Compound  Symmetry  Case  measured  Functional  Result
zirconium tin fluoride (ZrSnF₆)  R3̄, #148  -  ZrSnF6 (phase not stated): density 4.21 g/cm³ (298 K)  r²SCAN+rVV10  crystallographic density D_x 4.07 g/cc; E_hull (compound itself excluded from the hull) 106 meV atom⁻¹; cohesive energy per atom 5.19 eV atom⁻¹
Cd₂Sn₂GeTe₃Se₂  R3m, #160  -  -  r²SCAN  volume 30.6 Å³/atom
BeSiO₃  Aem2, #39  temperature: 300  -  Boltzmann equation in r²SCAN  directionally averaged lattice thermal conductivity κ_L at 300 K from the r2SCAN phonon BTE 35.30 W/mK; lowest directional κ_L at 300 K (r2SCAN) 27.0 W/mK; κ_L anisotropy (max/min) at 300 K from the r²SCAN phonon BTE 1.61; average phonon broadening relative to mode frequency at 300 K from the BTE with the r2SCAN functional 0.81 %; ratio of coherence conductivity κ_c to total lattice thermal conductivity κ_L at 300 K (BTE with the r2SCAN functional) 0.89 %
SnSe  R3m  (01-12) surface  -  r²SCAN  surface energy 0.18 J/m^2
barium ruthenium germanide (BaRu₂Ge₂)  I4/mmm, #139  -  -  GGA-PBEsol  volume 20.3 Å³/atom
RbTe₂O₆  C2/m, #12  -  -  r²SCAN  B_0 95 GPa
manganese iron oxide (MnFe₂O₅)  Cmcm, #63  -  -  r²SCAN+U  maximum local magnetic moment 3.87 μ_B; magnetisation μ_0M 0.00 T; min(E_non-FM) − E_FM -80 meV per magnetic atom
anatase hafnium dioxide  I4₁/amd, #141  -  HfO2 (P21/c): shear modulus 109.2 GPa (powder, sonic resonance at room temperature); HfO2 (monoclinic, P21/c): Young's modulus 240 GPa (298 K)  r²SCAN  G 49 GPa; modulus of elasticity 136 GPa
Li₂Mn(CO₃)F₂  Pbam, #55  -  -  r²SCAN  formation energy -2.32 eV atom⁻¹
Be₂GeS₄  I4̄2m, #121  -  -  G0W0 from r²SCAN, before the exciton  theoretical G₀W₀ quasiparticle gap (excitonic effects neglected) 3.66 eV
BiIn2S4  P4/nnc  (210) surface  -  r²SCAN+rVV10  surface energy 0.47 J/m^2
ZnGe₄Te₅  P3m1, #156  -  -  r²SCAN+rVV10  formation energy -0.12 eV atom⁻¹
tantalum triselenide  Pnma, #62  -  -  optB86b-vdW  formation energy -0.64 eV atom⁻¹
KNa2AlF6  R3  -  -  r²SCAN  maximum electromechanical coupling coefficient k_t² 4.0 %; highest longitudinal piezoelectric charge constant 8.1 pC/N; maximum longitudinal piezoelectric stress coefficient 0.44 C/m2; largest thin-film transverse piezoelectric coefficient e31,f 0.39 C/m2; highest longitudinal piezoelectric g constant 132.7 mV m/N; highest thin-film figure of merit for energy harvesting (e31,f²/ε) 2.6 GPa
ordered Hf₀.₅Zr₀.₅C  R3̄m, #166  -  -  r²SCAN  room-temperature resistivity 15.4 μΩ-cm
lithium strontium beryllium silicide (LiSrBeSi)  Cmcm, #63  (100) face  -  r²SCAN+rVV10  surface energy 0.53 J/m^2
scandium orthoaluminate  R3m, #160  temperature: 300  -  Boltzmann equation in the hybrid HSE06  average κ_L at 300 K (HSE06, BTE) 21.96 W/mK; lowest directional lattice thermal conductivity at 300 K from the Boltzmann transport equation with HSE06 19.12 W/mK; highest-to-lowest directional ratio of lattice thermal conductivity κ_l at 300 K obtained by solving the BTE with HSE06 1.22; average phonon linewidth-to-frequency ratio at 300 K from the Boltzmann transport equation with HSE06 1.50 %; coherence fraction κ_C/κ_L at 300 K (HSE06, BTE) 1.00 %
sodium gallium telluride (NaGaTe₃)  Pnma, #62  -  -  r²SCAN+rVV10  B_0 23 GPa
Bi₂CdSe₂S₂  R3̄m, #166  -  -  r²SCAN+D4  theoretical direct gap E_g^dir 0.98 eV
samarium titanium nitride (SmTiN₂)  Pmmn, #59  -  -  r²SCAN  crystallographic density D_x 7.21 g/cc; E_hull (compound itself excluded from the hull) 96 meV atom⁻¹; DOS at the Fermi level 0.43 per eV per atom
LaPtSb  F-43m  temperature: 900, bands: hse06, carriers: holes, doping: 19  -  strained cells' levels (r²SCAN, without spin-orbit coupling)  deformation potential constant for holes 1.5 eV
Cu₂ZnGaSi₂P₃S₃  P2, #3  -  -  r²SCAN+rVV10  volume 18.2 Å³/atom
aluminum tin telluride (Al₂SnTe₄)  I4, #79  -  -  at 0 K, r²SCAN  largest clamped electro-optic coefficient 15.87 pm/V; maximum clamped electro-optic figure of merit n³r 460.8 pm/V; maximum clamped n³r/ε (ε along the applied field) 21.03 pm/V
Ti₂WB₂C₂ (101̄7) surface  R3̄m, #166  -  -  r²SCAN  surface energy 1.85 J/m^2